Simulation summary

## Fe₄CoNi (space group Amm2), +2.25% shear strain between [010] and [100]
MACE-MPA-0 (machine-learned potential) results
strain energy E_s: 2.414 meV per atom
σ_shear: 2.925 GPa

## alpha-quartz SiO2 (space group P3221), +1.2% biaxial strain in the (0001) plane
HSE06@PBE results
theoretical lowest direct band-gap energy E_dir: 7.778 eV
experiment: unstrained SiO2 (P42/mnm): optical gap = 8.75 eV (single crystal, 290 K, optical absorption threshold)

## Li₂CuP (space group Fm3̄m)
PBE results
density of electronic states g(E) within roughly 0.2 eV on either side of the Fermi level: 0.294 states/eV per atom
average band velocity magnitude at E_F: 5.014 10⁵ m/s

## ordered AlP₀.₅As₀.₅ (space group P4̄m2)
PBEsol results
remark: doubtful
electron effective mass m*: 0.31 m0

## alpha-NaAlO₂, +1% uniaxial strain along [1-100]
PBE+D3 results
theoretical bandgap energy: 4.98 eV

## In2ScAlN4 (space group P3m1), on the lattice of In2GaAlN4
GW (G₀W₀@PBE) results
theoretical lowest direct band-gap energy E_dir: 1.632 eV

## SrMgGe (space group F-43m)
PBEsol results
heat of formation: -0.43 eV per atom

## PbZn₃SeSTe₂ (space group Cm)
r2SCAN+SOC results
mean atomic volume: 27.3 Å³/atom

## Nb₂Se₅ (space group Pmmn)
PBEsol results
Debye temperature Θ_D from the average sound velocity: 119.1 K

## Ag₂PbSnSe₄ (space group I4̄)
PBE+D3 results
direction-averaged hole mass m_h (harmonic mean): 0.739 m0

## Mo2Zr2Se3Te5, sheet
r2SCAN results
remark: doubtful
electron work function: 4.72 eV

## WN2 (space group P-6m2), +1% uniaxial strain along [1-100]
HSE06 results
theoretical lowest direct band-gap energy E_dir: 2.048 eV

## AsTe (space group F4̄3m)
r2SCAN results
D_calc: 4.710 g/cm^3
⟨d_NN⟩: 2.852 angstrom
lattice parameter a: 6.586 angstrom
minimum Te–neighbor distance d_min: 2.852 angstrom

## CoAg2Cu (space group P2/m), +1.6% biaxial strain in the (010) plane
r2SCAN results
theoretical bandgap energy: 0.00 eV

## Ag2Cu7Sn2Sb (space group P3m1)
PBE results
density of electronic states g(E) within roughly 0.4 eV on either side of the Fermi level: 0.242 states/eV per atom

## LaTaO₄ (space group P2/c), +4.5% shear strain between [001] and [010]
AM05 results
remark: doubtful: the k-points may have missed a band edge, or a crossing of bands
theoretical bandgap energy: 3.81 eV